First-principles data

HSE06 predicts that KNaO2 (P6_3/mmc, No. 194) has a net magnetization of 0.00 μB/atom. r²SCAN gives CuNiO2 (P21/m) a site magnetic moment (max.) of 1.56 μB and a saturation magnetization of 0.00 T. PBE gives TiNbMo (P-3m1, No. 164) an atomic volume of 16.7 A^3/atom. r²SCAN gives Sc2Cr4Al3C3 (C2/m, No. 12) (NM calculation) a bulk elastic modulus of 162 GPa. r²SCAN predicts that Eu2MgH6 (P-3m1, No. 164) has a net magnetization of 1.56 μB/atom. HSE06 gives KLa2NbO6 (P2_1/c, No. 14) a computed band gap of 5.23 eV. r²SCAN+rVV10 predicts that NaTlCdTe2 (I-4m2, No. 119) has a crystal density of 6.20 g/cm³, a signed distance to the hull of all other phases (positive above) of 83 meV per atom and a cohesive energy of 2.52 eV atom⁻¹. r²SCAN+rVV10 gives Co2PtS3 (P-4m2) a formation energy from the elements of -0.49 eV atom⁻¹. r²SCAN+rVV10 gives Sr3Mn2ZnP4 (P3m1) a site magnetic moment (max.) of 3.93 μB, a saturation magnetization of 0.00 T, a magnitude of the spin polarization at the Fermi level of 95 % and a FM stabilisation energy against the most favourable competing order of -332 meV per magnetic atom. r²SCAN predicts that CsRbNa4O3 (I4mm, No. 107) has a formation energy from the elements of -1.25 eV atom⁻¹. r²SCAN gives Bi2SiO5 (C2/m, No. 12) a net magnetization of 0.00 μB/atom. r²SCAN+rVV10 gives TiNbS4 (C2/m, No. 12) a crystal density of 3.85 g/cm³, a signed distance to the hull of all other phases (positive above) of 24 meV per atom, a cohesive energy of 5.35 eV atom⁻¹ and a DOS at E_F of 0.39 per eV per atom. r²SCAN gives SrSmIr (Pbcm, No. 57) (remark: 4f moments left out) a net magnetization of 0.00 μB/atom. In the lab, Ni2InSbO6 (R3) shows an ordered moment of 1.89 μB (for Ni, at 1.7 K, by neutron diffraction, on a powder). r²SCAN+U predicts that Ni2InSbO6 (R3, No. 146) has a site magnetic moment (max.) of 1.69 μB, a saturation magnetization of 0.00 T and a FM stabilisation energy against the most favourable competing order of -21 meV per magnetic atom. r²SCAN+rVV10 predicts that NaSbBr6 (R3, No. 146) has a computed lowest direct bandgap of 1.46 eV. r²SCAN+U gives BeCr3O6 (Pmn21) a crystal density of 4.65 g/cm³ and a signed distance to the hull of all other phases (positive above) of 21 meV per atom. r²SCAN predicts that Er3Cu3Sb4 (I-43d, No. 220) has an atomic volume of 21.4 A^3/atom. r²SCAN predicts that EuY2O4 (Cmcm, No. 63) has a crystal density of 6.38 g/cm³, a signed distance to the hull of all other phases (positive above) of 41 meV per atom and a cohesive energy of 6.70 eV atom⁻¹. r²SCAN predicts that AlAsO3 (R-3, No. 148) has a net magnetization of 0.00 μB/atom. r²SCAN gives SrMgSiO4 (Pnma, No. 62) a computed band gap of 5.35 eV. r²SCAN+rVV10 predicts that Cs2NaCl (I4_1/amd, No. 141) has an atomic volume of 58.5 A^3/atom. LDA gives Th7Ru3 (P6_3mc, No. 186) a crystal density of 12.66 g/cm³ and a DOS at E_F of 1.04 per eV per atom. LDA gives CsCo2As2 (I4/mmm, No. 139) (compare: mixture) a V_LDA of 19.91 A^3/atom and a LDA formation energy of -0.490 eV atom⁻¹. r²SCAN gives KCrMoF6 (I-4m2, No. 119) a site magnetic moment (max.) of 3.09 μB, a saturation magnetization of 0.00 T and a FM stabilisation energy against the most favourable competing order of -52.3 meV per magnetic atom.